First-principles data

formula	symmetry	system	expt.	theory	result
ordered Zr0.4Ti0.6N	R-3m	-	-	GGA-PBE	lattice parameter along the a axis 3.114 Å; c-axis length 37.96 Å; calculated density 6.189 g/cm^3; mean nearest-neighbour distance 2.179 Å; minimum distance from Ti to its nearest neighbors 2.156 Å; distance from Ti to its farthest first-shell neighbor 2.163 Å
Sc5N3P2	R-3m	-	-	LDA	lattice parameter along the a axis 3.263 Å; c-axis length 42.90 Å; calculated density 4.140 g/cm^3; mean nearest-neighbour distance 2.302 Å
SrNaInHg	P4/nmm	-	-	GGA-PBE	lattice parameter along the a axis 5.438 Å; c-axis length 8.173 Å; calculated density 5.853 g/cm^3; mean nearest-neighbour distance 3.377 Å
W3MoSe8	Imm2	-0.5% biaxial strain in the (001) plane	-	PBE+D3(BJ)	lattice parameter along the a axis 3.264 Å; cell length b 25.41 Å; c-axis length 5.690 Å; calculated density 9.002 g/cm^3; mean nearest-neighbour distance 2.531 Å; minimum distance from W to its nearest neighbors 2.530 Å
NaAgCoO2	C2/m	-	-	PBE+U	lattice parameter along the a axis 13.11 Å; cell length b 3.274 Å; c-axis length 8.376 Å; angle between the a and c axes of the conventional cell 128.0 degrees
Sn5MgO6	P4mm	at p = 4 GPa	-	r2SCAN+D3(BJ)	lattice parameter along the a axis 3.781 Å; c-axis length 13.12 Å; calculated density 6.319 g/cm^3; mean nearest-neighbour distance 2.136 Å
PbGeS2	Pmc21	-1% [100] uniaxial strain	-	rev-vdW-DF2	lattice parameter along the a axis 3.884 Å; cell length b 4.307 Å; c-axis length 11.13 Å; calculated density 6.134 g/cm^3; mean nearest-neighbour distance 2.506 Å; minimum distance from S to its nearest neighbors 2.362 Å
Ga3PSb2	Imm2	-	-	GGA-PBEsol	lattice parameter along the a axis 4.165 Å; cell length b 12.47 Å; c-axis length 5.869 Å; calculated density 5.269 g/cm^3; mean nearest-neighbour distance 2.455 Å
Ga3BP4	R3m	-	-	GGA-PBE	lattice parameter along the a axis 3.732 Å; c-axis length 36.86 Å; calculated density 3.853 g/cm^3; mean nearest-neighbour distance 2.223 Å
AgCrSSe	R3m	at p = 1.5 GPa	-	GGA-PBE	lattice parameter along the a axis 3.619 Å; c-axis length 20.67 Å; calculated density 5.758 g/cm^3; mean nearest-neighbour distance 2.440 Å; minimum distance from Se to its nearest neighbors 2.549 Å; distance from Se to its farthest first-shell neighbor 2.782 Å
Mg2AgCd	Fm-3m	-	-	GGA-PBEsol	lattice parameter along the a axis 6.713 Å; calculated density 5.903 g/cm^3; mean nearest-neighbour distance 2.907 Å; minimum distance from Cd to its nearest neighbors 2.907 Å; distance from Cd to its farthest first-shell neighbor 2.907 Å
AgInFe2Te4	I-42m	ε_biax = -1.5% in the (001) plane	-	GGA-PBEsol	lattice parameter along the a axis 6.048 Å; c-axis length 12.49 Å; calculated density 6.142 g/cm^3; mean nearest-neighbour distance 2.592 Å; minimum distance from Fe to its nearest neighbors 2.530 Å; distance from Fe to its farthest first-shell neighbor 2.530 Å
Hg3Zn5Se8	Pm	+2% biaxial strain in the (001) plane	-	GGA-PBE	lattice parameter along the a axis 7.412 Å; cell length b 4.265 Å; c-axis length 13.80 Å; calculated density 6.035 g/cm^3; mean nearest-neighbour distance 2.537 Å; minimum distance from Se to its nearest neighbors 2.472 Å
blue gold (AuIn2)	-	-	a = 6.51 Å (CaF2 type), density 10.3 g/cm³	r²SCAN	lattice parameter along the a axis 6.570 Å; calculated density 9.992 g/cm^3; mean nearest-neighbour distance 2.845 Å
ordered Sr0.5Ca1.5MnO4	P4mm	-	-	PBE+U	lattice parameter along the a axis 3.765 Å; c-axis length 12.09 Å
TaNbCN	R3m	-	-	GGA-PBE	lattice parameter along the a axis 3.153 Å; c-axis length 15.51 Å; calculated density 11.19 g/cm^3; mean nearest-neighbour distance 2.195 Å; minimum distance from Nb to its nearest neighbors 2.183 Å; distance from Nb to its farthest first-shell neighbor 2.325 Å
EuRh2Sn4	Cmcm	-	-	PBE+U	lattice parameter along the a axis 16.57 Å; cell length b 6.437 Å; c-axis length 6.004 Å
MnFeNi6	Cmmm	-	-	GGA-PBEsol	lattice parameter along the a axis 6.999 Å; cell length b 14.00 Å; c-axis length 3.502 Å; calculated density 8.961 g/cm^3; mean nearest-neighbour distance 2.458 Å; minimum distance from Mn to its nearest neighbors 2.469 Å
MnCoGeSi	P21	ε_biax = +1% in the (001) plane	-	GGA-PBEsol	lattice parameter along the a axis 4.583 Å; cell length b 4.555 Å; c-axis length 4.513 Å; calculated density 7.566 g/cm^3; mean nearest-neighbour distance 2.331 Å; minimum distance from Mn to its nearest neighbors 2.323 Å
CrTi2HfN4	P2/m	ε_biax = +0.8% in the (001) plane	-	LDA	lattice parameter along the a axis 5.151 Å; cell length b 3.041 Å; c-axis length 5.159 Å; calculated density 8.359 g/cm^3; mean nearest-neighbour distance 2.094 Å; minimum distance from Cr to its nearest neighbors 2.106 Å
Sc2In2AlN5	R3m	-1.2% biaxial strain in the (0001) plane	-	GGA-PBEsol	lattice parameter along the a axis 3.123 Å; c-axis length 38.88 Å; calculated density 6.317 g/cm^3; mean nearest-neighbour distance 2.199 Å; minimum distance from In to its nearest neighbors 2.271 Å; distance from In to its farthest first-shell neighbor 2.309 Å
Ti2PdNiSi4	Pm	+1.2% [001] uniaxial strain	-	GGA-PBEsol	lattice parameter along the a axis 4.706 Å; cell length b 3.700 Å; c-axis length 6.385 Å; calculated density 5.579 g/cm^3; mean nearest-neighbour distance 2.405 Å; minimum distance from Si to its nearest neighbors 2.371 Å
AlCl3	C2/m	ε_biax = +2% in the (001) plane	AlCl3 (C2/m): a = 5.914, b = 10.234, c = 6.148 Å (diffraction structure refinement, on the paper's own axes); unstrained AlCl3 (D015, C2/m): density 2.44 g/cm³	PBE+D3(BJ)	lattice parameter along the a axis 6.050 Å; cell length b 10.47 Å; c-axis length 6.135 Å; calculated density 2.405 g/cm^3; mean nearest-neighbour distance 2.344 Å; minimum distance from Cl to its nearest neighbors 2.343 Å
ordered GaP0.5Sb0.5	P-4m2	-	-	GGA-PBEsol	lattice parameter along the a axis 4.078 Å; c-axis length 5.793 Å; calculated density 5.035 g/cm^3; mean nearest-neighbour distance 2.460 Å; minimum distance from Ga to its nearest neighbors 2.416 Å; distance from Ga to its farthest first-shell neighbor 2.592 Å
WSi2C3	P3m1	-	-	GGA-PBE	lattice parameter along the a axis 3.109 Å; c-axis length 8.141 Å; calculated density 6.725 g/cm^3; mean nearest-neighbour distance 1.921 Å
NaV2O5	Pmn21	-	a = 3.611, b = 4.797, c = 11.318 Å (diffraction, on the paper's own axes)	PBE+U	lattice parameter along the a axis 3.646 Å; cell length b 5.129 Å; c-axis length 11.49 Å
K2WF4Cl2	P4/mmm	-	-	GGA-PBE	lattice parameter along the a axis 4.226 Å; c-axis length 11.08 Å; calculated density 3.431 g/cm^3; mean nearest-neighbour distance 2.447 Å
GeBiSbTe4	P2	ε_biax = -2.4% in the (001) plane	-	GGA-PBE	lattice parameter along the a axis 7.231 Å; cell length b 8.944 Å; c-axis length 7.541 Å; calculated density 6.567 g/cm^3; mean nearest-neighbour distance 2.888 Å; minimum distance from Bi to its nearest neighbors 2.971 Å
RuO4	P-43n	-	RuO4 (monoclinic, C2/c): density 3.29 g/cm³ (298 K)	r2SCAN+D3(BJ)	lattice parameter along the a axis 8.341 Å; calculated density 3.779 g/cm^3; mean nearest-neighbour distance 1.688 Å; minimum distance from Ru to its nearest neighbors 1.688 Å; distance from Ru to its farthest first-shell neighbor 1.689 Å
MgW	Cmmm	ε_biax = -1% in the (010) plane	-	GGA-PBEsol	lattice parameter along the a axis 3.321 Å; cell length b 4.245 Å; c-axis length 4.651 Å; calculated density 10.54 g/cm^3; mean nearest-neighbour distance 2.695 Å; minimum distance from Mg to its nearest neighbors 2.695 Å
chalcopyrite CuTlSe2	-	ε_biax = +0.75% in the (001) plane	unstrained CuTlSe2 (chalcopyrite, I-42d): a = 5.832, c = 11.63 Å, density 7.11 g/cm³ (low-temperature form)	GGA-PBEsol	lattice parameter along the a axis 5.886 Å; c-axis length 11.66 Å; calculated density 7.003 g/cm^3; mean nearest-neighbour distance 2.472 Å; minimum distance from Tl to its nearest neighbors 2.707 Å; distance from Tl to its farthest first-shell neighbor 2.707 Å
galena (PbS)	-	-	a = 5.94 Å (cubic), density 7.5 g/cm³ (cubic)	LDA	lattice parameter along the a axis 5.845 Å; calculated density 7.958 g/cm^3; mean nearest-neighbour distance 2.923 Å